When trigonal Ge$_2$HgS$_2$Te (P$\bar{3}$m1, No. 164) (P = 4.5 GPa) is calculated with r²SCAN, the mean atomic volume is 21.0 A^3/atom.

We ran GGA-PBEsol on BaV4O6 (P4/mmm) and found that its mean atomic volume is 10.7 A^3/atom.

When rhombohedral Pd$_3$Ni$_2$AgIn$_2$ (R3m, No. 160) is calculated with HSE, the mean atomic volume is 15.4 A^3/atom.

When Co2GaGe (Fm-3m) (+2.25% uniaxial strain along [111]) is calculated with GGA-PBEsol, the mean atomic volume is 11.7 A^3/atom.

We ran GGA-PBEsol on tetragonal CdSn$_4$Se$_5$ (I4/m, No. 87) and found that its mean atomic volume is 25.5 A^3/atom.

We ran BEEF-vdW on tetragonal HfAgGe$_2$ (P4/nmm, No. 129) and found that its mean atomic volume is 18.3 A^3/atom.

When trigonal Sn$_2$NiF$_6$ (P$\bar{3}$, No. 147) (collinear AFM, moments changing sign from one (10$\bar{1}$1) plane to the next) is calculated with rVV10, the mean atomic volume is 13.7 A^3/atom.

We ran mBEEF on rhombohedral CaScS$_2$ (R$\bar{3}$m, No. 166) and found that its mean atomic volume is 20.4 A^3/atom.

We ran GGA-PBEsol on monoclinic Sc$_5$Ni (C2/m, No. 12) and found that its mean atomic volume is 20.8 A^3/atom.

When orthorhombic SrHgF$_4$ (Cmcm, No. 63) is calculated with r²SCAN, the mean atomic volume is 18.3 A^3/atom.

We ran GAM on NiPdIn2 (Pmm2) (-1% biaxial strain in the (001) plane) and found that its mean atomic volume is 17.1 A^3/atom.

When orthorhombic RuP$_4$ (ruthenium tetraphosphide) (C222$_1$, No. 20) is calculated with GGA-PBEsol, the mean atomic volume is 15.2 A^3/atom. Measurements on RuP4 (P-1) find a volume of 15.44 Å³/atom (diffraction).

When PbZn7O8 (P3m1) is calculated with PET-OMAD-S (machine-learned potential), the mean atomic volume is 12.7 A^3/atom.

When trigonal Cd$_2$Zn$_4$Se$_3$Te$_3$ (P3m1, No. 156) is calculated with PET-OMat-S (machine-learned potential), the mean atomic volume is 28.7 A^3/atom.

We ran r²SCAN on tetragonal Ti$_3$RuCoCu (I4/mmm, No. 139) (+1.5% biaxial strain parallel to (001)) and found that its mean atomic volume is 14.3 A^3/atom.

We ran rVV10 on monoclinic C$_6$HBr$_2$N$_3$O$_6$ (C2, No. 5) (P = 4.5 GPa) and found that its mean atomic volume is 11.7 A^3/atom. As measured, C6HBr2N3O6 (C2) at ambient pressure has a volume of 14.61 Å³/atom (296 K, diffraction).

We ran rev-vdW-DF2 on rhombohedral BaZrP$_2$ (R$\bar{3}$m, No. 166) and found that its mean atomic volume is 25.0 A^3/atom.

When trigonal Mo$_2$Ru (P$\bar{3}$m1, No. 164) is calculated with r2SCAN+rVV10, the mean atomic volume is 14.9 A^3/atom.

When Mg2PbZnTe4 (Cm) is calculated with vdW-DF-cx (remark: doubtful: this method may have relaxed the cell to another structure than the given one), the mean atomic volume is 31.6 A^3/atom.

We ran GGA-PBEsol on orthorhombic Ta$_3$C (Cmcm, No. 63) and found that its mean atomic volume is 14.2 A^3/atom.

When C12H8Br2AuN4 (P-1, triclinic) is calculated with r2SCAN+D3(BJ), the mean atomic volume is 12.5 A^3/atom.

We ran PET-OMat-S (machine-learned potential) on tetragonal Ti$_4$RuRh (P4/mmm, No. 123) and found that its mean atomic volume is 15.4 A^3/atom.

We ran GGA-PBEsol on Co3Ni (I4/mmm) and found that its mean atomic volume is 10.4 A^3/atom.

When tetragonal Y$_2$ZnSi (P4/mmm, No. 123) is calculated with GGA-PBEsol, the mean atomic volume is 21.1 A^3/atom.